Simulation summary

| Formula | Symmetry | System | measured | Method | Remark | Theoretical energy gap [eV] |
|---|---|---|---|---|---|---|
| BiSb | R3m | (11-20) surface, 8.9 Å film | - | PBE | doubtful: the gap is so narrow that the bands may be crossed or inverted | 0.12 |
| 3R-MoTe2 | R3m | 2D sheet, 1 layer | MoTe2 (2H, P63/mmc): optical gap = 0.96 eV (few layers, film, 3 layers, 8 K, FTIR transmittance) | PBE | - | 1.11 |
| LaYO2I2 | Imma | 2D sheet, 2 layers | - | optB88-vdW | - | 3.53 |
| MgZnO2 | R3m | - | Mg0.5Zn0.5O (alloy): band gap = 4.5 eV (film, metastable solid solution) | PBE0@PBE | - | 4.09 |
| (1 0 1) gamma-TiCu surface | - | 11.1 Å film | - | PBEsol | - | 0.00 |
| Mo2S3Se | P21/m | sheet, 1 layer | Mo2S3Se (alloy, P63/mmc): optical gap = 1.79 eV (1 layer, photoluminescence) | HSE06 | - | 2.15 |
| (1 1 0) zincblende AlP surface | F-43m | 7.8 Å film | bulk AlP (F-43m): band gap = 2.52 eV (0 K, indirect) | HSE06@PBE | - | 2.17 |
| Pb2HfTiO6 | Pmm2 | - | - | HSE06 | - | 3.63 |
| (1 1 0) rutile ZnF2 surface | - | 13.6 Å film | bulk ZnF2 (P42/mnm): band gap = 7.0 eV | PBE0@PBE | - | 6.45 |
| Al7Ga2P3As6 | Cm | - | - | HSE06@PBE | - | 2.07 |
| (1 0 0) V2RuCoGe2 surface | Pmn2_1 | 9.4 Å film | - | r2SCAN | - | 0.00 |
| orthorhombic MoO3 | - | - | band gap = 3.0 eV (orthorhombic layered) | rev-vdW-DF2 | - | 1.75 |
| (1 1 0) zincblende InBi surface | - | 19.4 Å film | - | r2SCAN | - | 0.00 |
| (0 0 1) Ti2MoSi6 surface | C222 | 13.0 Å film | - | PBE | - | 0.00 |
| TiSnS2Se2 | C2/m | 2D sheet, 2 layers | - | optB88-vdW | - | 0.00 |
| (1 0 0) ZrHf3O8 surface | Cmmm | 10.3 Å film | - | r2SCAN+D3(BJ)-ATM | - | 3.06 |
| (1 1 0) antifluorite Li2Se surface | Fm-3m | 8.5 Å film | - | PBE | - | 3.16 |
| (11-20) Ga2PAs surface | P3m1 | 4.0 Å film | bulk GaP0.5As0.5 (alloy, F-43m): band gap = 2.05 eV | HSE06@PBE | - | 2.59 |
| ZrRuN2 | R-3m | - | - | PBE | - | 0.45 |
| (1 0 0) α-cristobalite SiO2 surface | - | 7.6 Å film | bulk SiO2 (quartz, P3121): band gap = 9.0 eV (approximate) | PBE0@PBE | - | 8.28 |
| TaNbMo2As8 | Cm | - | - | PBEsol | - | 0.00 |
| Li3InGa | - | (11-20)-oriented film, about 9 Å thick | - | r2SCAN | - | 0.00 |
| InBr3 | C2/m | - | - | HSE06@PBE | - | 3.48 |
| Sn2Ge2SSe3 | Pm | - | - | HSE06 | - | 1.21 |